Calculated properties

scheelite hafnium germanate
functional: GGA-PBEsol
volume: 10 Å³/atom
expt.: volume = 10.34 Å³/atom (diffraction)

PbF4 (lead tetrafluoride) [I4/mmm, tetragonal]
functional: r2SCAN+D3(BJ)
volume: 14 Å³/atom
expt.: volume = 14.48 Å³/atom (diffraction)